{"formula": "Ag3TeSe4", "sg": "Cmmm, #65", "case": "+1% uniaxial strain along [001]", "xc": "OFR2", "remark": "doubtful", "D(E) averaged from about 0.4 eV below to about 0.4 eV above EF [states/eV per atom]": 0.470}
{"formula": "W3MoS8", "sg": "Imm2, #44", "case": "at 8 GPa", "xc": "DFT-LDA", "remark": "doubtful", "me* [m_e]": 0.41}
{"formula": "Mg2Ru3O8", "sg": "C2/m, #12", "xc": "r2SCAN+D3(BJ)-ATM", "net magnetization [μ_B/atom]": 0.31}
{"formula": "MgIn2SiO6", "sg": "R-3, #148", "case": "on the lattice of MgY2SiO6", "xc": "DFT (PBEsol)", "B0 [GPa]": 153}
{"formula": "arsenic monoselenide (AsSe)", "sg": "Cmc2_1, #36", "case": "at 4.5 GPa", "xc": "r2SCAN+D3(BJ)", "unit-cell edge length a [Å]": 10.96, "unit cell dimension b [Å]": 4.860, "c lattice constant [Å]": 9.379, "density [g/cm^3]": 6.140, "average nearest-neighbor distance [Å]": 2.472, "mean distance d_avg of the 4 nearest atoms from the Se site [Å]": 2.694, "lab value": "AsSe (monoclinic, P21/c) at ambient pressure: density 4.811 g/cm³"}
{"formula": "PtRhNiAl3", "sg": "I4/mmm", "xc": "r2SCAN meta-GGA", "D(E) averaged from about 0.4 eV below to about 0.4 eV above EF [states/eV per atom]": 0.365}
{"formula": "4H-zinc(II) sulfide", "case": "+1% biaxial strain in the (11-20) plane", "xc": "G0W0+BSE", "median energy of optical excitations [eV]": 6.133}
{"formula": "CeFe2In3", "sg": "P6/mmm, #191", "xc": "DFT (PBEsol)", "remark": "doubtful", "D(E) averaged from about 0.4 eV below to about 0.4 eV above EF [states/eV per atom]": 1.927, "max. atomic spin moment ms [μB]": 2.310}
{"formula": "Zr3TiCo4Ge4", "sg": "Pm, #6", "case": "+1.6% uniaxial strain along [100]", "xc": "DFT (PBEsol)", "D(E) averaged from about 0.4 eV below to about 0.4 eV above EF [states/eV per atom]": 0.737, "ΔE vs. the undeformed cell [meV atom⁻¹]": 2.182, "uniaxial stress (tension positive) [GPa]": 3.159}
{"formula": "MnFe8Pt3", "sg": "Pmmm, #47", "xc": "DFT (PBEsol)", "remark": "not the ground state", "net magnetization [μ_B/atom]": 1.97}
{"formula": "tin(II) sulfide (SnS)", "sg": "P-6m2, #187", "xc": "MS-PBEl", "D(E) averaged from about 0.2 eV below to about 0.2 eV above EF [states/eV per atom]": 0.212, "average band velocity magnitude at EF [10⁵ m/s]": 6.828}
{"formula": "Kr", "sg": "P63/mmc", "case": "at 4 GPa", "xc": "HSE06+D3", "volume per atom [Å³/atom]": 33.5}
{"formula": "FeCo6Ga3", "sg": "P2_1/m, #11", "xc": "DFT (PBEsol)", "volume per atom [Å³/atom]": 11.2}
{"formula": "B1 indium(III) phosphide", "case": "+2.4% uniaxial strain along [110]", "xc": "r2SCAN+D3(BJ)", "D(E) averaged from about 0.2 eV below to about 0.2 eV above EF [states/eV per atom]": 0.494, "average band velocity magnitude at EF [10⁵ m/s]": 6.989, "uniaxial stress (tension positive) [GPa]": 2.636}
{"formula": "LaMoN3", "sg": "P2_1/m, #11", "case": "+1% biaxial strain in the (001) plane", "xc": "GAM", "theoretical bandgap energy [eV]": 1.43}
{"formula": "CaMg2La", "sg": "Fm-3m", "xc": "DFT-LDA", "formation energy per atom [eV atom⁻¹]": -0.10}
{"formula": "L12 PuAl3", "case": "+1.5% biaxial strain in the (001) plane", "xc": "mBEEF", "volume per atom [Å³/atom]": 18.8}
{"formula": "L12 CoPt3", "case": "+1.5% uniaxial strain along [110]", "xc": "MEAM (force field)", "volume per atom [Å³/atom]": 14.4, "lab value": "unstrained CoPt3 (Pm-3m): volume 14.06 Å³/atom (diffraction)"}
{"formula": "Ba3AsClBr2", "sg": "P4/mmm, #123", "xc": "DFT (PBEsol)", "Debye characteristic temperature from elastic data [K]": 192.2}
{"formula": "Ca5S4Se", "sg": "C2/m, #12", "xc": "PET-OMat-S (machine-learned potential)", "min. optical phonon freq. at Γ (imag. as negative) [cm-1]": 99.57}
{"formula": "V3Cr3Ge2", "sg": "Pmm2, #25", "case": "+3% shear strain between [010] and [001]", "xc": "SOGGA", "D(E) averaged from about 0.2 eV below to about 0.2 eV above EF [states/eV per atom]": 0.484}
{"formula": "NiPtPd4Au2", "sg": "I4/mmm, #139", "xc": "PET-OMat-S (machine-learned potential)", "formation energy per atom [eV atom⁻¹]": -0.05}
{"formula": "WV4C5", "sg": "P3m1, #156", "xc": "r2SCAN meta-GGA", "volume per atom [Å³/atom]": 10.5}
{"formula": "Hf6CoSe2", "sg": "P-62m, #189", "case": "+1.6% uniaxial strain along [1-100]", "xc": "PBEsol+DMFT", "largest long-lived d-shell local moment in the paramagnetic state [μB]": 0.099, "instantaneous d-shell moment (maximum over sites) [μB]": 1.438, "quasi-particle mass in units of the bare band mass": 1.045}
{"formula": "ZrTa3Si2C6", "sg": "P3m1, #156", "xc": "PET-OMAD-S (machine-learned potential)", "remark": "without LO-TO splitting", "maximum zone-center phonon frequency (no LO-TO splitting) [cm-1]": 789}
{"formula": "Sr3NiN2O", "sg": "P4/mmm, #123", "case": "on the lattice of Ba3NiN2O", "xc": "SOGGA", "max. atomic spin moment ms [μB]": 0.978}
{"formula": "CrV3P4", "sg": "Pm, #6", "xc": "r2SCAN meta-GGA", "volume per atom [Å³/atom]": 13.0}
{"formula": "NbRuN", "sg": "P4/nmm, #129", "xc": "BEEF-vdW", "remark": "without LO-TO splitting", "maximum zone-center phonon frequency (no LO-TO splitting) [cm-1]": 543}
{"formula": "NbW3S4Se4", "sg": "Imm2, #44", "xc": "rVV10", "volume per atom [Å³/atom]": 20.4}
{"formula": "CS14", "sg": "R-3m, #166", "case": "-1.5% biaxial strain in the (0001) plane", "xc": "HSE06+D3", "theoretical bandgap energy [eV]": 3.65}
{"formula": "Ag2ZnSiSSe3", "sg": "Cm, #8", "case": "+2.4% biaxial strain in the (001) plane", "xc": "mTASK", "theoretical minimum direct band gap [eV]": 2.155}
{"formula": "MnFeGe", "sg": "Pmmn, #59", "case": "+2.4% biaxial strain in the (001) plane", "xc": "SCAN+rVV10", "theoretical bandgap energy [eV]": 0.00}